Simulation summary

| compound | symmetry | functional | remark | formation energy per atom [eV atom⁻¹] | lab value |
|---|---|---|---|---|---|
| Tl2O | R-3m | PBE+D3 | - | -0.58 | formation enthalpy = -175.3 kJ/mol (298 K) |
| La4Cu6MnS10 | P-1 | HSE06+D3 | D3 may have made this false | -1.50 | - |
| Ba5Ta4O15 | P-3m1 | HSEsol | - | -3.21 | - |
| cubic Ag2MoO4 | - | B3LYP | - | -1.36 | formation enthalpy = -840.9 kJ/mol |
| Ca5(PO4)3F | P63/m | MS2 | - | -3.09 | formation enthalpy = -13744 kJ/mol for Ca10(PO4)6F2 (fluoroapatite, single crystal, 298 K) |
| ScNi | Pm-3m | revPBE+D3 | - | -0.54 | formation enthalpy = -89.3 kJ/mol (give or take 0.024, by direct synthesis calorimetry) |
| YAg2 | I4/mmm | r²SCAN+D3 | - | -0.31 | formation enthalpy = -79.8 kJ/mol (high-temperature direct synthesis calorimetry) |
| B11 TiAu | P4/nmm | r²SCAN-L | - | -0.40 | - |